Computed values

a (11-20)-oriented cesium hexafluoroaurate surface (R-3) (4.0 Å film) was studied in HISS, where its theoretical band gap equals 5.49 eV.
Within HSE, the (110) surface of Sc2Cu2Sn (Cmmm) (11.9 Å film) is found to have a theoretical band gap of 0.00 eV.
Within HSE, a (11-20)-oriented HgZn₂S₃ surface (P3m1) (5.8 Å film) is found to have a theoretical band gap of 2.76 eV.
Cu₁₂AlGe₃ (Im-3m) was studied in GGA-PBEsol, where its theoretical band gap equals 0.00 eV.
CaPdPtAu₄ (I-4m2) was studied in r²SCAN-L, where its theoretical band gap equals 0.00 eV.
Within r²SCAN, a (100)-oriented Ga₈Al₃ surface (C2/m) (8.5 Å film) is found to have a theoretical band gap of 0.00 eV.
Ba₄As₂Se (Fd-3m) was studied in HSE, where its theoretical band gap equals 1.68 eV.
The (110) surface of SrY2Te4 (Cmcm) (8.3 Å film) was studied in HSE12, where its theoretical band gap equals 2.64 eV.
Within GGA-PBEsol, Ti₅NbCo₆ (Immm) is found to have a theoretical band gap of 0.00 eV.
Within HSE, CsCl-type LaAg (Pm-3m) is found to have a theoretical band gap of 0.00 eV. Measurements on it find a band gap of 0 eV (a metal, no gap).
Within HSE, a (001) film of HfTi2Sb (about 8 Å thick (on the ordered crystal's own axes), with Ta for the outermost Ti) is found to have a theoretical band gap of 0.00 eV.
Within HSEsol+SOC, a (010)-oriented wurtzite-derived cadmium germanium nitride surface (3.4 Å film) is found to have a theoretical band gap of 2.41 eV.
Within rev-vdW-DF2, a (001)-oriented Ti₂TaGe₆ surface (C222) (20.2 Å film) is found to have a theoretical band gap of 0.00 eV.
Within HSE, a (11-20)-oriented ilmenite-type zinc metastannate surface (10.6 Å film) is found to have a theoretical band gap of 3.10 eV. As measured, bulk ZnSnO3 (R-3) has a band gap of 3.7 eV (powder, optical absorption).
ZrTiN₂H₂ (P4mm) was studied in LAK, where its theoretical band gap equals 0.00 eV.
Within GGA-PBEsol, Nb4Co3PtGe4 (Pm) is found to have a theoretical band gap of 0.00 eV.
Within r²SCAN, Al2B3P4As (R3m) is found to have a theoretical band gap of 0.76 eV.
Within DD-RSH-CAM, Cs2RbCrF6 (Fm-3m) is found to have a theoretical band gap of 11.47 eV.
a (11-20)-oriented RuCoCu₂Al₆ surface (P3m1) (8.2 Å film) was studied in GGA-PBEsol, where its theoretical band gap equals 0.00 eV.
Within HSE, B3AlSb3As (Pmm2) is found to have a theoretical band gap of 0.50 eV.
Within r²SCAN, a (100)-oriented SrB₂C₂ surface (P4/mbm) (5.4 Å film) is found to have a theoretical band gap of 1.73 eV.
Within GGA-PBEsol, a (001)-oriented VAu₈ surface (I4/mmm) (8.0 Å film) (remark: not the ground state) is found to have a theoretical band gap of 0.00 eV.
Within GGA-PBEsol, Gd2S3-type scandium oxide is found to have a theoretical band gap of 2.30 eV. Experimentally, Sc2O3 (Ia-3) has a band gap of 5.7 eV.
Within HISS, a (100)-oriented PdAu₂Zn₆ surface (C2/m) (8.3 Å film) is found to have a theoretical band gap of 0.00 eV.